DFT results

| Formula | Symmetry | Case | experiment | Theory | Mean atomic volume [Å3/atom] |
|---|---|---|---|---|---|
| SiO2 | P6_322 | - | SiO2 (P3221): volume = 12.56 Å³/atom (298 K, diffraction) | DFT-PBEsol | 15.9 |
| Ga3In3Y2As8 | P3m1 | - | - | PET-OMat-S (machine-learned potential) | 28.5 |
| Al2In2Sc3N7 | R-3m | -1% (0001) biaxial strain | - | DFT-HSE06 | 10.6 |
| TiZrSi | P-62m | - | - | DFT-HSE06 | 17.4 |
| Co6GdLaB4 | P6/mmm | - | - | BEEF-vdW | 11.3 |
| RbTe | Pbam | - | - | DFT-r2SCAN | 40.3 |
| YCrF6 | R-3 | -4.5% biaxial strain in the (0001) plane | - | PET-OMat-S (machine-learned potential) | 16.2 |
| Fe6Ta3ZrHf2 | Cmmm | - | - | DFT-r2SCAN | 15.0 |
| Pd2CoRhAs2 | P-4m2 | - | - | DFT-HSE06 | 14.4 |
| Si2GeSn | P3m1 | -3% biaxial strain in the (10-10) plane | - | GFN1-xTB (tight binding) | 23.7 |
| NaGaO2 | I-42d | - | NaGaO2 (Pna21): volume = 13.12 Å³/atom (diffraction) | PET-OMAD-S (machine-learned potential) | 13.0 |
| InZn2AgO4 | I-42m | -2% [110] uniaxial strain | - | r2SCANh | 13.6 |
| Ba5N2S2 | C2/m | - | - | r2SCAN+SOC | 30.0 |
| SnFBr | C2/m | at 8 GPa | - | DFT (LDA) | 17.9 |
| KTe | Pbam | - | KTe (P63/mmc): volume = 42.70 Å³/atom (diffraction) | DFT-PBEsol | 34.2 |
| AgV | P4/nmm | at 16 GPa | - | DFT-HSE06 | 14.1 |
| ZnBa2O3 | Immm | - | ZnBa2O3 (C2/c): volume = 17.36 Å³/atom (diffraction) | DFT (LDA) | 16.7 |
| AlIn2Se2S2 | C2/m | - | - | HSE03 | 22.1 |
| InBY4Sb6 | Cm | - | - | r2SCAN+SOC | 33.2 |
| AlAsO4 | I4_1/amd | - | AlAsO4 (P3121): volume = 13.66 Å³/atom (diffraction) | MS0 | 9.9 |
| δ-WC | - | - | volume = 10.38 Å³/atom (300 K, diffraction) | vdW-DF3-opt2 | 10.4 |
| K2N2Cl | C2/m | - | - | DFT-r2SCAN | 23.5 |
| YRhC2 | Amm2 | -2% uniaxial strain along [010] | - | PET-MAD-S 1.6 (machine-learned potential) | 13.2 |
| Ga2ZnMgSr | I-4m2 | at 1 GPa | - | optB88-vdW | 21.7 |
| Al2Li2Se3Te | C2 | - | - | AM05 | 24.9 |
| VTlK2Se4 | I-42m | +1% [001] uniaxial strain | - | DFT-HSE06 | 31.5 |
| BaSb2O6 | P4/mmm | -1% biaxial strain in the (001) plane | unstrained BaSb2O6 (P-31m): volume = 15.59 Å³/atom (294 K, diffraction) | MS1 | 14.1 |
| Zn2Hg2CaTe5 | R3m | - | - | PBE0-1/3 | 33.9 |
| BiCa4S2I | I4/mmm | - | - | vdW-DF-cx | 28.0 |
| Cu2AlTi | P4/nmm | - | Cu2AlTi (Fm-3m): volume = 13.66 Å³/atom (diffraction) | MACE-MPA-0 (machine-learned potential) | 13.9 |
| AgYPbS2Se | Cmcm | - | - | DFT-r2SCAN | 24.1 |
| B19 IrW | - | +1.6% (001) biaxial strain | unstrained IrW (Pmma): volume = 14.78 Å³/atom (diffraction) | TM | 15.2 |